Simulation summary

formula & space group & system & theory & remark & result & observed \\
\hline
rhombohedral CdAl2Se4 & R-3m & - & DFT-r2SCAN & - & ρ 4.48 g/cc; decomposition energy ΔE_d (compound minus competing phases) 94 meV per atom; crystal binding energy relative to isolated atoms 3.51 eV atom⁻¹ & CdAl2Se4 (tetragonal, chalcopyrite type, I-4): density = 4.54 g/cm³ (calculated from X-ray cell) \\
orthorhombic LaWMo3N5 & Pmmm & - & DFT-r2SCAN & - & magnetic moment per atom 0.00 μB per atom & - \\
tetragonal MgInGaTe4 & I-4 & - & HSEsol & - & E_f -0.59 eV atom⁻¹ & - \\
orthorhombic TaW2C2 & Cmcm & - & DFT-r2SCAN & - & atomic volume 11.7 Å³ per atom & - \\
hexagonal W2MnFe3 & P63/mmc & - & DFT-r2SCAN & - & largest local moment 2.97 μB; saturation magnetic polarisation J_s 0.33 T; absolute value of the spin polarization at E_F 21 %; energy of the lowest non-ferromagnetic order relative to the ferromagnetic state -58 meV per magnetic atom & - \\
orthorhombic CsCuThSe3 & Cmcm & - & DFT-PBE & - & ρ 5.83 g/cc; crystal binding energy relative to isolated atoms 4.43 eV atom⁻¹ & - \\
BaNd2NiO5 & Immm & - & r2SCAN+rVV10 & 4f moments left out & magnetic moment per atom 0.00 μB per atom & - \\
KNaCoN & Pmmm & - & DFT-r2SCAN & - & largest local moment 1.38 μB; saturation magnetic polarisation J_s 0.00 T; energy of the lowest non-ferromagnetic order relative to the ferromagnetic state -309 meV per magnetic atom & - \\
CeHfCo4B4 & P4/mmm & - & DFT-r2SCAN & - & largest local moment 0.54 μB; saturation magnetic polarisation J_s 0.08 T; absolute value of the spin polarization at E_F 20 %; energy of the lowest non-ferromagnetic order relative to the ferromagnetic state 15 meV per magnetic atom & - \\
rhombohedral ErSbTe3 & R3m & - & r2SCAN+rVV10 & - & E_f -0.86 eV atom⁻¹ & - \\
Mg2VN3 & Cmc21 & - & DFT-r2SCAN & - & atomic volume 12.0 Å³ per atom & - \\
tetragonal SrCaBiH & P4/nmm & - & DFT-r2SCAN & - & E_f -0.97 eV atom⁻¹ & - \\
BaLaO2Br & Cmcm & - & r2SCAN+D3 & - & ρ 5.35 g/cc; decomposition energy ΔE_d (compound minus competing phases) 48 meV per atom & - \\
tetragonal Cs2AgFeF6 & P4/mmm & - & r2SCAN+U & - & magnetic moment per atom 0.00 μB per atom & - \\
AgMnRuBr6 & P312 & - & r2SCAN+U+rVV10 & - & atomic volume 25.9 Å³ per atom & - \\
trigonal FeCo2NiAl2 & P-3m1 & - & DFT-r2SCAN & - & largest local moment 3.08 μB; saturation magnetic polarisation J_s 1.00 T; absolute value of the spin polarization at E_F 100 %; energy of the lowest non-ferromagnetic order relative to the ferromagnetic state 42 meV per magnetic atom & - \\
hexagonal RbTiCl3 & P63/mmc & - & r2SCAN+rVV10 & - & ρ 3.13 g/cc; decomposition energy ΔE_d (compound minus competing phases) -36 meV per atom; crystal binding energy relative to isolated atoms 4.03 eV atom⁻¹ & - \\
rhombohedral Gd2MnFe3 & R-3m & - & DFT-r2SCAN & - & E_f 0.04 eV atom⁻¹ & - \\
tetragonal Eu2CuAl4Ge2 & I4/mmm & - & DFT-r2SCAN & - & ρ 5.75 g/cc; decomposition energy ΔE_d (compound minus competing phases) 12 meV per atom; crystal binding energy relative to isolated atoms 3.87 eV atom⁻¹; electronic DOS g(E_F) 0.34 per eV per atom & - \\
rhombohedral Al3O4Cl & R-3 & - & r2SCAN+rVV10 & - & atomic volume 17.0 Å³ per atom & - \\
AgZn2InTe4 & I-42m & - & DFT-HSE06 & - & magnetic moment per atom 0.00 μB per atom & - \\
Li4RhAlGe2 & P-4m2 & - & DFT-r2SCAN & - & elastic shear modulus 45 GPa; Young modulus 111 GPa & - \\
tetragonal KCrF3 & - & - & r2SCAN+U fit to orders & - & Curie–Weiss temperature Θ_CW from exchange parameters fitted to magnetic orderings 133 K; Néel temperature in the mean-field approximation from a fit to the energies of magnetic configurations 156 K & Curie-Weiss temperature = 5 K (tetragonally distorted perovskite) \\
hexagonal MoB & P-6m2 & - & DFT-r2SCAN & - & atomic volume 11.3 Å³ per atom & MoB (I41/amd): volume = 10.23 Å³/atom (diffraction) \\
monoclinic RbGdTe2S & C2/m & - & a learned potential, which relaxed it where DFT didn't & - & V (MLIP-relaxed) 33.40 Å³ per atom; formation energy E_f from a purely MLIP-based relaxation -1.399 eV atom⁻¹; MLIP E_hull (MLIP-relaxed structure) 110 meV per atom & - \\
monoclinic RbTcF5 & C2/c & - & r2SCAN+rVV10 & - & E_f -2.71 eV atom⁻¹ & - \\
monoclinic KTl2GaF6 & C2/m & - & DFT-HSE06 & - & computed VBM–CBM gap 5.54 eV & - \\
cubic Er3InN & Pm-3m & - & DFT-PBE & - & E_f -1.01 eV atom⁻¹ & - \\
hexagonal MoFeP & P-62m & spin-paired calculation & DFT-r2SCAN & - & compression modulus 284 GPa & - \\
YSc2Ge & I-4 & - & DFT-r2SCAN & - & E_f -0.54 eV atom⁻¹ & - \\
orthorhombic LaLuAl2O6 & Pmn21 & - & DFT-r2SCAN & - & atomic volume 10.5 Å³ per atom & - \\
orthorhombic MgNi2(BO3)2 & Pnnm & - & r2SCAN+U & - & E_f -2.24 eV atom⁻¹ & - \\